1. stannic sulfide (SnS2) in No. 227, -2.4% uniaxial strain parallel to [001]: LDA (remark: without LO-TO splitting) top optical phonon 323 cm⁻¹ [lab value: unstrained SnS2 (P-3m1): highest zone-centre phonon 339 cm⁻¹ (single crystal, room-temperature far-infrared reflectivity)]
2. MgHgTe2 in No. 122, at p = 2 GPa: r2SCAN (remark: without LO-TO splitting) top optical phonon 275 cm⁻¹
3. NbTiGe in No. 139, with the lattice vectors of HfTiGe: HSE12s (remark: without LO-TO splitting) top optical phonon 354 cm⁻¹
4. CuAu-ordered CuInS2 in P-4m2, +3% biaxial strain in the (110) plane, other dimensions held: HSE06 (remark: without LO-TO splitting) top optical phonon 284 cm⁻¹ [lab value: unstrained CuInS2 (I-42d): highest zone-centre phonon 328 cm⁻¹ (infrared spectroscopy)]
5. CaYSeS in No. 160, applied [0001]–[1-100] shear of +1.2%: MACE-MPA-0 (machine-learned potential) (remark: without LO-TO splitting) top optical phonon 246 cm⁻¹
6. ZrNbWPd in Immm, +2% uniaxial strain along [010]: r2SCAN (remark: without LO-TO splitting) top optical phonon 242 cm⁻¹
7. elemental nitrogen (N) in No. 2, at p = 2 GPa: PET-MAD-S 1.6+D3(BJ) (machine-learned potential) (remark: doubtful: it relaxed to a cell whose proportions differ from the given one's by over 8%; without LO-TO splitting) top optical phonon 2432 cm⁻¹ [lab value: N2 (Pa-3) at ambient pressure: highest zone-centre phonon 2328 cm⁻¹ (Raman)]
8. NbWSiC3 in P3m1, +0.8% biaxial strain in the (10-10) plane: PBEsol (remark: without LO-TO splitting) top optical phonon 723 cm⁻¹
9. SnSi2Ge3 in Cm, -2% biaxial strain in the (001) plane: PET-OMAD-S (machine-learned potential) (remark: without LO-TO splitting) top optical phonon 466 cm⁻¹
10. In3AlP2As2 in No. 156, -3% uniaxial strain parallel to [1-100]: PBEsol (remark: without LO-TO splitting) top optical phonon 376 cm⁻¹
11. WRu2Ni in No. 139: HSE06 (remark: without LO-TO splitting) top optical phonon 232 cm⁻¹
12. CaHgI2 in No. 166, (11-20) biaxial strain, ε = +1.5%: PBEsol (remark: without LO-TO splitting) top optical phonon 213 cm⁻¹
13. V4Cr in No. 87: r2SCAN (remark: without LO-TO splitting) top optical phonon 282 cm⁻¹
14. Fe5Ga in Cmmm, -1.6% biaxial strain in the (001) plane: PBEsol (remark: without LO-TO splitting) top optical phonon 319 cm⁻¹
15. Sn2Se3S in Fmm2: r2SCAN (remark: without LO-TO splitting) top optical phonon 359 cm⁻¹
16. CaAl2B2O7 in No. 155: PBEsol (remark: without LO-TO splitting) top optical phonon 1270 cm⁻¹